DFT results

Crystal, System, Method, Calculated band gap [eV], expt.
rhombohedral WS₂, "two-dimensional crystal, N = 3 layers", GW (G0W0 from r2SCAN), 1.9, "WS2 (R3m): optical gap 1.95 eV (film, 1 layer, 295 K, micro-photoluminescence peak)"